Cu1 Mg2 Sc1 in No. 99 was studied in PET-OMat-S (machine-learned potential), where its elastic constant C44 equals 43.41 GPa, its Poisson's ratio (Hill average) equals 0.276, its longitudinal speed of sound in a polycrystal equals 5.137 km/s, its transverse speed of sound in a polycrystal equals 2.857 km/s and its elastic Debye temperature equals 350.2 K.

Within HISS, Se3 Ta1 Te1 W1 in No. 156 (applied [0001]–[11̄00] shear of +4.5%) is found to have a density of states within about 0.2 eV of the Fermi level of 0.376 states/eV per atom.

Tm2In in P63/mmc was studied in hybrid DFT (HSE06), where its calculated band gap equals 0.0 eV.

Ni6 P4 Ti1 in No. 187 was studied in SevenNet-l3i5 (machine-learned potential), where its volume equals 12 Å³ per atom.

Sr2CrO2Cl2 in I4/mmm (on the lattice of Sr2CoO2Cl2) was studied in DFT (r2SCAN) (remark: without LO-TO splitting), where its top optical phonon equals 542 cm⁻¹.

Within DFT-PBEsol, Ge3 Hf3 N8 in No. 166 (-1.5% equibiaxial strain in (112̄0)) is found to have a lowest optical phonon at the zone centre (negative if imaginary) of 82.42 cm⁻¹, a mean electronic relative permittivity of 8.598 and a long-wavelength refractive index (mean over directions) of 2.932.

Within DFT (r2SCAN), LiIr in P-6m2 is found to have a resistivity from phonons at 300 K (in the basal plane) of 6.688 μΩ cm and an electron-phonon coupling constant λ of 0.376.

Within MACE-MPA-0 (machine-learned potential), C1 Hf6 O2 in No. 162 is found to have a shear modulus (Hill average) of 75.12 GPa, a Young's modulus (Hill average) of 196.9 GPa, an elastic constant C11 of 282.3 GPa, an elastic constant C12 of 126.3 GPa, an elastic constant C13 of 114.4 GPa and an elastic constant C33 of 282.7 GPa.

Ba1 O8 P2 Si1 in No. 12 (at a pressure of 1.5 GPa) was studied in G0W0+BSE, where its refractive index at 589 nm with excitons equals 1.684.

Within PET-OMat-S (machine-learned potential), Co2 Ga1 Ge2 in No. 164 is found to have a bulk modulus of 135 GPa.

Within SCAN+rVV10, Ag7 Cu1 in No. 69 (remark: doubtful: it includes the strain energy of another functional's geometry) is found to have an energy of formation of 0.0 eV per atom.

C1 Pb5 Si1 Sn1 in No. 82 was studied in HSE12s, where its volume equals 31 Å³ per atom.

BaLuO6I in P312 (+2% biaxial strain in the (0001) plane) was studied in hybrid DFT (HSE06), where its strain normal to the (0001) plane equals -1.968 %.

HgZn3S4 in Cm was studied in hybrid DFT (HSE06), where its lattice constant a equals 14.53 Å, its lattice constant b equals 3.909 Å, its lattice constant c equals 6.796 Å, its density equals 5.098 g/cm³, its mean distance to the nearest neighbour equals 2.374 Å and its β of the conventional cell equals 117.6 °.

Within GW (G0W0@r2SCAN), S2 Zr1 in No. 166 (-1% equibiaxial strain in (0001)) is found to have a calculated band gap of 1.8 eV. Experiment gives unstrained S2 Zr1 (1T, P-3m1) a band gap of 1.68 eV.

SnCd2Zn3Te6 in P3m1 was studied in DFT (LDA), where its calculated band gap equals 0.6 eV.

Au2 Ca1 Pt1 in No. 123 was studied in optPBE-vdW, where its calculated band gap equals 0.0 eV.

Within DFT-PBEsol, Sn5STe4 in R-3m is found to have an energy of formation of -0.3 eV per atom.

Pt2CdGa2 in P-3m1 was studied in DFT (r2SCAN), where its density equals 12.10 g/cm³, its mean distance to the nearest neighbour equals 2.520 Å, its lattice constant a equals 4.424 Å, its lattice constant c equals 5.200 Å and its mean distance from the Cd site to its 6 nearest neighbours equals 2.736 Å.

Within hybrid DFT (HSE06), Al1 B1 N2 in No. 160 (applied [11̄00]–[0001] shear of +0.75%) is found to have a calculated smallest direct gap of 5.201 eV.

hexagonal NbB₂ was studied in DFT (r2SCAN), where its resistivity times mean free path, ρλ (along c) equals 5.846 10⁻¹⁶ Ω m².

Within DFT-PBEsol, beta-Ge₃N₄ in No. 176 (at a pressure of 10 GPa) is found to have a lowest optical phonon at the zone centre (negative if imaginary) of 91.44 cm⁻¹, a mean electronic relative permittivity of 4.996, a long-wavelength refractive index (mean over directions) of 2.235 and a birefringence (extraordinary less ordinary index) of 0.029. When Ge3N4 (Fd-3m) at ambient pressure is measured, the refractive index is 2.4 (Brillouin scattering combined with laser ultrasonics).

stannite Cu₂ZnSiS₄ was studied in vdW-DF2, where its mean electron mass equals 0.17 electron masses.

Ag1 Ge1 In1 O4 in No. 82 was studied in DFT (r2SCAN) (remark: doubtful), where its hole mass (harmonic mean over directions) equals 3.484 m_e.

Within r2SCAN0, B20 RuGe in P213 (-3% uniaxial strain along [001]) (remark: doubtful) is found to have a calculated smallest direct gap of 1.283 eV. In the lab, unstrained RuGe (B20 cubic, P213) shows a band gap of 0.15 eV (ceramic, electrical resistivity).

B19 WIr (-2.25% equibiaxial strain in (010)) was studied in DFT (r2SCAN), where its volume equals 14 Å³ per atom. As measured, unstrained WIr (Pmma) has a volume of 14.78 Å³/atom (diffraction).

Within DFT (r2SCAN), WNi3 in P63/mmc (on the lattice of WIr3) is found to have a resistivity at 300 K of 76 μΩ cm.

Within WC, Au1 In3 P2 Se2 in No. 115 is found to have a calculated band gap of 0.0 eV.

ordered Hg₀.₄Zn₀.₆Se₀.₈Te₀.₂ in No. 160 (at a pressure of 2 GPa) was studied in BEEF-vdW (remark: without LO-TO splitting), where its top optical phonon equals 221 cm⁻¹.

Within hybrid DFT (HSE06), Si1 Ti1 Zr1 in No. 129 is found to have a density of states within about 0.2 eV of the Fermi level of 0.680 states/eV per atom.

Within DFT (r2SCAN), Al1 B2 N2 P1 in No. 119 (at a pressure of 20 GPa) (remark: without LO-TO splitting) is found to have a top optical phonon of 1025 cm⁻¹.

Nb1 S2 Se2 Sn1 in No. 164 (+2.4% equibiaxial strain in (0001), other strain components zero) was studied in DFT (r2SCAN), where its calculated band gap equals 0.0 eV.